DFT results

- LaMnO$_{6}$Sb (space group No. 149), biaxial ε$_{∥}$ = -2%, (0001) plane: rVV10+U net moment 0.33 μB/atom
- YAu2Ga2 (space group P4/nmm): GGA-PBEsol energy of formation -0.65 eV/atom
- Au$_{2}$Bi$_{2}$SbSn (space group No. 8), under 4 GPa pressure: HSE (remark: doubtful: it relaxed to a cell whose proportions differ from the given one's by over 8%) volume 26.1 Å³/atom
- Ru5Rh3 (space group Im-3m), on the lattice of Ru5Co3: MS-B86bl (remark: doubtful) net moment 0.55 μB/atom
- indium germanate (space group No. 96): r²SCAN volume 12.1 Å³/atom; vs experiment: In2Ge2O7 (C2/m): volume 12.54 Å³/atom (diffraction)
- Al$_{4}$BP$_{5}$ (space group No. 119): mTASK calculated smallest direct gap 1.970 eV
- AuH$_{6}$NaRb$_{2}$ (space group No. 139): TASK hole mass (harmonic mean over directions) 1.173 m_e
- Ge$_{2}$PtSe$_{2}$Te$_{2}$ (space group No. 12): PET-OMat-S (machine-learned potential) (remark: doubtful: it includes the strain energy of another functional's geometry) energy of formation -0.26 eV/atom